Computed values

Task: estimate the r2SCAN+U+rVV10 result for MoF4 (P1).
Answer: ω_max 719 1/cm, highest LO phonon frequency at Γ 715 1/cm, phonon band center 325 1/cm, equivalent Debye temperature for the first phonon frequency moment 623 K, width of the largest phonon bandgap 45 1/cm and zero-point vibrational energy 60.4 meV atom⁻¹

Task: estimate the r2SCAN and r2SCAN+rVV10 result for Sn2O3 (R-3).
Answer: ε(0) 9.2

Task: estimate the HSE06 + spin-orbit coupling result for conduction electrons in MgMoO4 (Cmcm) (remark: The electrons are so heavy that they may hop rather than move in bands, which the calculation assumes).
Answer: thermoelectric power (TEP) at 600 K with doping of 1e+18 per cubic centimetre -870 μV/K, thermoelectric power (TEP) at 600 K with doping of 1e+19 per cubic centimetre -671 μV/K, thermoelectric power (TEP) at 600 K with doping of 1e+20 per cubic centimetre -473 μV/K and thermoelectric power (TEP) at 600 K with doping of 1e+21 per cubic centimetre -273 μV/K

Task: estimate the r2SCAN+U result for ZnFeTi(PO4)3 (R3c).
Answer: gravimetric heat capacity at constant volume (298 K) 0.648 J/(g K)

Q: What does r²SCAN give for Ba3Sc2O5S (P4/mmm) (at 600 K)?
A: The cubic-to-harmonic force ratio in percent at classical thermal displacements is 20, the percent of heat-carrying phonon scattering due to four-phonon processes is 16 and the off-diagonal contribution to lattice thermal conductivity in percent is 20.

Task: estimate the r²SCAN result for NaSbF6 (Fm-3m) (remark: has imaginary modes; without LO-TO splitting).
Answer: maximum zone-center phonon frequency (no LO-TO splitting) 654 1/cm

Q: What does HSE06 + spin-orbit coupling give for conduction electrons in ordered WSe1.5S0.5 (P-6m2)?
A: The thermoelectric power (TEP) at 300 K with doping of 1e+18 per cubic centimetre is -420 μV/K, the thermoelectric power (TEP) at 300 K with doping of 1e+19 per cubic centimetre is -226 μV/K and the thermoelectric power (TEP) at 300 K with doping of 1e+20 per cubic centimetre is -58 μV/K.

Q: What does HSE give for CsLuS2 (P63/mmc)?
A: The electronic dielectric constant is 4.60, the real part of the refractive index is 2.15, the n_max − n_min is 0.091, the below-bandgap Fresnel reflectance is 0.133 and the electronic contribution to the polarizability is 14.2 Å³ per formula unit.

Q: What does HSE give for Cs2UCl6 (P-3m1)?
A: The electronic dielectric constant is 2.77, the real part of the refractive index is 1.66, the n_max − n_min is 0.028, the below-bandgap Fresnel reflectance is 0.062 and the electronic contribution to the polarizability is 26.6 Å³ per formula unit.

Q: What does r2SCAN+U give for FeMoO4Cl (P4/nmm)?
A: The cell volume per atom is 17.0 A^3/atom.
Experimentally, it has a volume of 16.24 Å³/atom (diffraction).

Task: estimate the r2SCAN+U result for CaVP2O7 (P-1) (at 300 K).
Answer: median mean free path of heat carriers 9.3 nm, thermal-conductivity-weighted median phonon group velocity 3.1 km/s and median relaxation time of heat-carrying phonons 2.8 ps

Task: estimate the r2SCAN+rVV10 and r2SCAN result for C4H12AgNS5 (Cc).
Answer: phonon frequency ω of the mode with the highest Raman intensity 249 1/cm, area percentage of the strongest Raman peak 21, scattering efficiency of the strongest Raman-active phonon 560 ×10⁻⁹ per cm per sr, total Raman scattering efficiency 2700 ×10⁻⁹ per cm per sr and mean ε∞ 3.49

Task: estimate the r²SCAN result for SnF4 (I41/a) (at 600 K).
Answer: frequency at which the normalised accumulated lattice thermal conductivity for 100 nm crystallites reaches 50% 56 1/cm and frequency at which the normalised accumulated lattice thermal conductivity for 100 nm crystallites reaches 90% 213 1/cm

Q: What does r²SCAN give for MgMnMo2N4 (P2/c) (remark: without LO-TO splitting)?
A: The maximum zone-center phonon frequency (no LO-TO splitting) is 759 1/cm.

Task: estimate the HSE result for NiGe(BO3)2 (R-3).
Answer: electronic dielectric constant 3.46, real part of the refractive index 1.86, n_max − n_min 0.101, below-bandgap Fresnel reflectance 0.090 and electronic contribution to the polarizability 9.23 Å³ per formula unit

Q: What does r2SCAN and PBEsol+U give for Sr2MnHfS5 (Cmc21)?
A: The maximum thickness-shear-mode (TSM) coupling coefficient k² is 4.3 %, the maximum e31,f of a clamped film is 0.38 C/m² and the max. energy harvesting FoM is 0.98 GPa.

Task: estimate the r²SCAN result for triclinic Ca2P2O7·2H2O (at 300 K).
Answer: intragrain lattice thermal conductivity along a for a grain size of 100 nm 2.3 W m⁻¹ K⁻¹, lattice contribution to the thermal conductivity along b within one grain of size 100 nm 1.7 W m⁻¹ K⁻¹ and grain-interior phonon thermal conductivity parallel to c at 100 nm grain size 1.8 W m⁻¹ K⁻¹

Task: estimate the r²SCAN result for YScSe3 (Pnma).
Answer: vibrational free energy at 50 K 27 meV atom⁻¹, vibrational free energy at 100 K 22 meV atom⁻¹, vibrational free energy at 200 K 0.0 meV atom⁻¹, vibrational free energy at 298 K -32 meV atom⁻¹, vibrational free energy at 600 K -177 meV atom⁻¹ and vibrational free energy at 1000 K -427 meV atom⁻¹

Q: What does HSE06 + spin-orbit coupling give for conduction electrons in Cu2CdSiSe2S2 (C2)?
A: The thermoelectric power (TEP) at 600 K with doping of 1e+18 per cubic centimetre is -367 μV/K, the thermoelectric power (TEP) at 600 K with doping of 1e+19 per cubic centimetre is -182 μV/K and the thermoelectric power (TEP) at 600 K with doping of 1e+20 per cubic centimetre is -59 μV/K.

Task: estimate the r²SCAN result for Ba3Ta4O12 (Im-3m).
Answer: average frequency weighted by the Ba partial VDOS 120 1/cm, average frequency weighted by the Ta partial VDOS 177 1/cm and average frequency weighted by the O partial VDOS 418 1/cm

Q: What does r²SCAN give for CaTiTeO6 (P312) (at 300 K)?
A: The intragrain lattice thermal conductivity along a for a grain size of 100 nm is 5.8 W m⁻¹ K⁻¹, the lattice contribution to the thermal conductivity along b within one grain of size 100 nm is 5.8 W m⁻¹ K⁻¹ and the grain-interior phonon thermal conductivity parallel to c at 100 nm grain size is 3.1 W m⁻¹ K⁻¹.

Task: estimate the r²SCAN result for KNd(SO4)2 (P-1).
Answer: vibrational free energy at 50 K 88 meV atom⁻¹, vibrational free energy at 100 K 86 meV atom⁻¹, vibrational free energy at 200 K 76 meV atom⁻¹, vibrational free energy at 298 K 59 meV atom⁻¹, vibrational free energy at 600 K -24 meV atom⁻¹ and vibrational free energy at 1000 K -186 meV atom⁻¹

Q: What does r²SCAN give for CaTiGe2O7 (C2)?
A: The hole Fröhlich parameter αh is 6.71 and the ⟨ħω_LO⟩ is 53 meV.

Q: What does r²SCAN give for scheelite-type AgReO4?
A: The highest longitudinal-optic (LO) polar mode frequency is 935 1/cm.